α-BIBO (C2, No. 5) by PET-MAD-S 1.6 (machine-learned potential) (remark: doubtful: it relaxed to a cell whose proportions differ from the given one's by over 8%) => volume 11 Å³ per atom; vs experimental value: volume 11.13 Å³/atom (diffraction)
LiBiPb$_{2}$O$_{6}$ (R3, No. 146), (0001) in-plane biaxial strain of -1% by DFT-PBEsol => strain normal to the (0001) plane 0.899 %
IrPtCo$_{2}$Cu$_{2}$ (P3m1, No. 156) by DFT (LDA) => density of states within about 0.4 eV of the Fermi level 1.048 states/eV per atom, spin polarisation near the Fermi level -41.90 %, largest spin moment on one atom 1.678 μB
LuIn2Ga (P4/mmm), +1.6% uniaxial strain along [100] by RPBE => density of states within about 0.2 eV of the Fermi level 0.399 states/eV per atom, mean Fermi velocity 7.742 10⁵ m/s, uniaxial stress, positive in tension 1.260 GPa
dilithium oxide (Fm$\bar{3}$m, No. 225), (001) in-plane biaxial strain of +1.2% by DFT-PBE => volume 8 Å³ per atom; vs experimental value: unstrained Li2O (Fm-3m): volume 8.23 Å³/atom (diffraction)
SbIn (C2/m, No. 12), lattice parameters set to AgIn values by DFT-PBEsol => mean distance to the nearest neighbour 2.881 Å, mean distance from the Sb site to its 12 nearest neighbours 3.062 Å
Cd$_{4}$Hg$_{2}$S$_{3}$Se$_{3}$ (P$\bar{3}$m1, No. 164) by MACE-MPA-0 (machine-learned potential) => lowest optical phonon at the zone centre (negative if imaginary) -112.1 cm⁻¹
NbN (Fm-3m), at 4 GPa by rVV10 => density of states within about 0.2 eV of the Fermi level 0.474 states/eV per atom, mean Fermi velocity 8.183 10⁵ m/s
WMoS$_{3}$Te (P3m1, No. 156), shear strain of +2.25% between the [1$\bar{1}$00] and [0001] directions by DFT (LDA) (remark: doubtful) => electron effective mass 0.56 electron masses
La2FeAlO6 (P4/mmm), at 5 GPa by PET-OMat-S (machine-learned potential) => volume 11 Å³ per atom
ZrSiC$_{2}$ (P3m1, No. 156) by rSCAN (remark: doubtful) => electron effective mass 0.81 electron masses
rutile-type rhodium(IV) oxide by DFT (LDA) => density of states within about 0.2 eV of the Fermi level 0.573 states/eV per atom
ZrWMo (Imma, No. 74), (001) in-plane biaxial strain of +0.5% by DFT-PBEsol => density of states within about 0.2 eV of the Fermi level 0.504 states/eV per atom, energy relative to the unstrained cell 0.719 meV/atom, mean in-plane stress, positive in tension 1.411 GPa
SrSc2HfO6 (Imm2), +1.5% biaxial strain in the (001) plane by r²SCAN+rVV10 => volume 13 Å³ per atom
Nb2CN (Cmmm), Cmmm order by WC => calculated band gap 0.0 eV
MgCoO2 (Pmn21) by PET-OMat-S (machine-learned potential) => lowest optical phonon at the zone centre (negative if imaginary) 108.1 cm⁻¹